Ba2HfZrO6 (P4/mmm), -2.4% biaxial strain in the (001) plane
functional: DD-RSH-CAM
theoretical smallest direct gap: 5.977 eV

V3Fe (Pm-3n), (001) biaxial strain, ε = -0.75%
functional: TM
density of states within about 0.2 eV of the Fermi level: 0.793 states/eV per atom
energy relative to the unstrained cell: 1.925 meV/atom
mean in-plane stress, positive in tension: -3.098 GPa

Cs2HfBr5I (I4mm)
functional: AM05
theoretical smallest direct gap: 2.744 eV

Rb3KO2 (P-4m2)
functional: PBEsol
elastic Debye temperature: 188.1 K

TiWZn4 (P4/mmm)
functional: HSEsol+SOC
volume: 14 Å³ per atom

AuAg5 (P4/mmm)
functional: rSCAN
remark: doubtful: it includes the strain energy of another functional's geometry
formation energy: 0.0 eV per atom

Si4C3Ge (I-42m), ε = +1.6% along [001], all other strain components zero
functional: r2SCAN
mean distance to the nearest neighbour: 1.979 Å
shortest distance from Ge to its first shell of neighbours: 2.247 Å
longest distance from Ge to its first shell of neighbours: 2.247 Å

Cd3Al2Te6 (R3)
functional: r2SCAN+D4
hole mass (harmonic mean over directions): 0.543 m_e

La2Cu3Ge (Pmm2)
functional: PET-MAD-S 1.6 (machine-learned potential)
shear modulus (Hill average): 21.44 GPa
Young's modulus (Hill average): 58.76 GPa
Poisson's ratio (Hill average): 0.370
longitudinal speed of sound in a polycrystal: 3.865 km/s
transverse speed of sound in a polycrystal: 1.754 km/s
elastic Debye temperature: 211.8 K

NbNi2Si3 (P-4m2)
functional: SevenNet-l3i5 (machine-learned potential)
volume: 14 Å³ per atom

ordered In0.75Al0.25N (R3m)
functional: HISS
volume: 14 Å³ per atom

Zr8Pt2AgAu (I4/mmm), (100) biaxial strain, ε = -1.6%
functional: r2SCAN
density of states within about 0.4 eV of the Fermi level: 0.590 states/eV per atom
energy relative to the unstrained cell: 5.742 meV/atom
mean in-plane stress, positive in tension: -2.802 GPa

ZnHfBi (P4/nmm)
functional: BEEF-vdW
density of states within about 0.4 eV of the Fermi level: 0.457 states/eV per atom

Nb2O5 (C2/m), [001] axis strained uniaxially by +1%
functional: PBEsol
volume: 18 Å³ per atom
lab value: unstrained Nb2O5 (C2/m): volume 14.64 Å³/atom (diffraction)

In2BP3 (I-4m2)
functional: rev-vdW-DF2
elastic constant C33: 145.5 GPa
elastic constant C44: 41.46 GPa
Poisson's ratio (Hill average): 0.295
Vickers hardness (empirical estimate): 5.603 GPa
longitudinal speed of sound in a polycrystal: 5.359 km/s
transverse speed of sound in a polycrystal: 2.892 km/s

TiNbO4 (I-4m2)
functional: optB88-vdW+SOC
theoretical band gap: 0.0 eV